In experiments on unstrained GeO2 (P42/mnm), the volume is 9.26 Å³/atom (diffraction). DFT (LDA) gives alpha-cristobalite germanium dioxide (under uniaxial strain of -0.8% in the [110] direction) a volume of 14 Å³ per atom.
SevenNet-0 (machine-learned potential) predicts that Au5Co in Cmmm has a formation energy of 0.1 eV per atom.